[MACE-MPA-0 (machine-learned potential)] Fe3Co2Pd (P-3m1, trigonal): E_form = 0.03 eV atom⁻¹
[PBE+U] KCrW2O8 (C2/m, monoclinic): E_form = -2.22 eV atom⁻¹
[GGA-PBE] EuCuO2 (R-3m, rhombohedral): E_form = -2.03 eV atom⁻¹
[LDA] KAgPdBr4 (Pmmm, orthorhombic): E_form = -0.94 eV atom⁻¹
[PET-OMat-S (machine-learned potential)] Hf4In2CN (P-3m1, trigonal): E_form = -0.90 eV atom⁻¹
[r²SCAN] lead zirconate titanate 50/50 (P4mm, tetragonal) (remark: doubtful: it includes the strain energy of another functional's geometry): E_form = -2.67 eV atom⁻¹
[LDA] Heusler TiCo2Sn: E_form = -0.45 eV atom⁻¹; vs experimental value: formation enthalpy = -154 kJ/mol (powder, 298 K, high-temperature direct synthesis calorimetry)
[rev-vdW-DF2] YSc2Ga2N5 (Immm, orthorhombic) (remark: doubtful: it includes the strain energy of another functional's geometry): E_form = -1.23 eV atom⁻¹
[TPSS] Pb3Si5C4Ge4 (Pm, monoclinic) (remark: doubtful: it includes the strain energy of another functional's geometry): E_form = 0.41 eV atom⁻¹
[revPBE] TiNiGeSi (Pmn21, orthorhombic): E_form = -0.35 eV atom⁻¹
[LDA] Mo2Se3Te (P3m1) (remark: doubtful: it includes the strain energy of another functional's geometry): E_form = -0.60 eV atom⁻¹
[GGA-PBE] CrWMoO9 (P2/m): E_form = -1.71 eV atom⁻¹
[r²SCAN] AgSi2 (I4/mcm, tetragonal): E_form = 0.68 eV atom⁻¹
[SCAN] PdTiGe (P4/nmm): E_form = -0.52 eV atom⁻¹
[r2SCAN+D3(BJ)] B2NP (Amm2, orthorhombic): E_form = -0.27 eV atom⁻¹
[PW91] PdPtGeSi (Pmn21, orthorhombic) (remark: doubtful: it includes the strain energy of another functional's geometry): E_form = -0.51 eV atom⁻¹
[r²SCAN] TiSnS4 (C2/m, monoclinic) (remark: doubtful: it includes the strain energy of another functional's geometry): E_form = -0.94 eV atom⁻¹
[r²SCAN] TiNb3Rh6Al2 (P-3m1): E_form = -0.67 eV atom⁻¹
[PW91] LuYSc2O6 (P4/mmm, tetragonal) (remark: doubtful: it includes the strain energy of another functional's geometry): E_form = -3.10 eV atom⁻¹
[SevenNet-l3i5 (machine-learned potential)] ScBN2 (R3m, rhombohedral): E_form = -0.79 eV atom⁻¹
[LAK] Mo3C (Pnma) (remark: doubtful: it includes the strain energy of another functional's geometry): E_form = 0.09 eV atom⁻¹
[revTPSS] HfZrNi2Al2 (P-62m, hexagonal) (remark: doubtful: it includes the strain energy of another functional's geometry): E_form = -0.65 eV atom⁻¹
[MS2] V4GeSn3 (P2/m, monoclinic) (remark: doubtful: it includes the strain energy of another functional's geometry): E_form = 0.22 eV atom⁻¹
[GGA-PBEsol] CsBaClI2 (Pmmm, orthorhombic): E_form = -1.98 eV atom⁻¹
[PW91] ZrHf2O6 (C222, orthorhombic) (remark: doubtful: it includes the strain energy of another functional's geometry): E_form = -3.25 eV atom⁻¹
[optB88-vdW] Mo4S2Se3Te3 (P3m1, trigonal) (remark: doubtful: it includes the strain energy of another functional's geometry): E_form = -0.51 eV atom⁻¹
[LDA] SnSi2C3 (Cmc21, orthorhombic) (remark: doubtful: it includes the strain energy of another functional's geometry): E_form = 0.09 eV atom⁻¹
[LDA] ZrPCl (P-4m2, tetragonal): E_form = -1.01 eV atom⁻¹
[GGA-PBE] SiTeO4 (Cmmm, orthorhombic) (remark: doubtful: it includes the strain energy of another functional's geometry): E_form = -1.43 eV atom⁻¹
[GGA-PBEsol] Hf3ZrSe8 (P-4m2): E_form = -1.07 eV atom⁻¹
[MACE-MPA-0 (machine-learned potential)] Sn2Ge5Pb (P3m1, trigonal): E_form = 0.13 eV atom⁻¹
[MACE-MPA-0 (machine-learned potential)] LuYAl2O6 (Fm-3m, cubic): E_form = -3.32 eV atom⁻¹